Formula & Symmetry & Case & Method & Remark & Result & observed \\
\hline
YBiV₂O₈ & I4̄m2, tetragonal & - & DFT (LDA) & - & V/N 13.4 Å³/atom & - \\
Na₂MoBr₆ & R3̄, rhombohedral & -4.5% uniaxial deformation along [112̄0], cell otherwise fixed & hybrid DFT (HSE06) & doubtful & calculated bandgap energy 1.07 eV & - \\
MgSbO3 & R-3 & - & DFT (LDA) & - & mean clamped-ion dielectric constant 5.117; long-wavelength refractive index n_∞ averaged over polarisation directions 2.262; birefringence (n_e − n_o) -0.082 & - \\
Ca₂CuGa & Fm3̄m, cubic & - & hybrid DFT (HSE06) & - & density of states N(E) averaged over approximately E_F ± 0.2 eV 0.541 states/eV per atom; average Fermi velocity 7.323 10⁵ m/s; Voigt–Reuss–Hill shear modulus 22.27 GPa; aggregate Young's modulus Y (VRH) 55.90 GPa; elastic stiffness c11 53.28 GPa; elastic stiffness c12 30.35 GPa & - \\
RbTlCuAuI₄ & C2, monoclinic & +0.5% [100] uniaxial strain & hybrid DFT (HSE06) & - & calculated bandgap energy 3.71 eV & - \\
HfSn₃S₄Se₄ & P3m1, trigonal & - & rev-vdW-DF2 & doubtful: it includes the strain energy of another functional's geometry & heat of formation -0.67 eV per atom & - \\
CdSbP & C2 & +1.5% uniaxial strain along [100], other dimensions held & B3LYP & without LO-TO splitting & ω_max(Γ) 406 cm^-1 & - \\
Sc₂Te & I4/mmm, tetragonal & - & DFT (r2SCAN) & - & V/N 22.6 Å³/atom & - \\
RhCu₃ & P6̄m2, hexagonal & - & DFT (r2SCAN) & - & a-axis lattice constant 2.596 Å; c 8.390 Å; ρ_calc 9.955 g/cm³; ⟨d_NN⟩ 2.541 Å & - \\
BeCdHgTe₃ & Cm, monoclinic & - & DFT (r2SCAN) & - & V/N 30.5 Å³/atom & - \\
ZrTiSe₂S₄ & Pm, monoclinic & - & rVV10 & - & heat of formation -1.11 eV per atom & - \\
MoNbCN & P2₁/m, monoclinic & - & optB88-vdW & doubtful: it includes the strain energy of another functional's geometry & heat of formation -0.67 eV per atom & - \\
CFC-13 (CClF₃) & Cmc2₁, orthorhombic & - & MACE-MPA-0+D3(BJ) (machine-learned potential) & doubtful: it relaxed to a cell whose proportions differ from the given one's by over 8% & V/N 16.7 Å³/atom & - \\
FrRbK₂OCl₂ & I4mm, tetragonal & - & DFT (r2SCAN) & without LO-TO splitting & ω_max(Γ) 277 cm^-1 & - \\
InAlO₃ & C2/m, monoclinic & - & rVV10 & - & bulk modulus 134 GPa & - \\
Sr2ZnBiAs & Cmc21 & - & hybrid DFT (HSE06) & - & calculated minimum direct energy gap 0.835 eV & - \\
ottemannite (tin sesquisulfide) & Pnma, orthorhombic & +1.5% [010] uniaxial strain & DFT-PBEsol & - & V/N 22.9 Å³/atom & unstrained Sn2S3 (Pnma): volume 23.28 Å³/atom (diffraction) \\
Hf₄Te₃Se & C2, monoclinic & - & optB88-vdW & doubtful: it includes the strain energy of another functional's geometry & heat of formation -0.73 eV per atom & - \\
Cd2Zn3Se5 & I-4m2 & - & hybrid DFT (HSE06) & - & calculated bandgap energy 1.90 eV & - \\
fluorite-type lanthanum dihydride & Fm3̄m, cubic & +3% isotropic strain within the (110) plane & hybrid DFT (HSE06) & - & V/N 15.7 Å³/atom & unstrained LaH2 (Fm-3m): volume 15.17 Å³/atom (diffraction) \\
Pd₂AgGa & P4/mmm, tetragonal & - & DFT-PBEsol & - & density of states N(E) averaged over approximately E_F ± 0.4 eV 0.293 states/eV per atom; ω_max(Γ) of the simulation cell 227.9 cm^-1 & - \\
CdZnS₂ & P4̄m2, tetragonal & at 1 GPa & PET-OMat-S (machine-learned potential) & - & V/N 22.7 Å³/atom & - \\
MgCd2ZnSe4 & R3m & - & DFT-PBEsol & - & calculated minimum direct energy gap 0.795 eV & - \\
defect chalcopyrite mercury thiogallate & I4̄, tetragonal & - & PBEsol+D3 & - & calculated bandgap energy 1.65 eV & band gap 2.84 eV (300 K, same data interpreted as direct gap, unpolarized, optical measurements) \\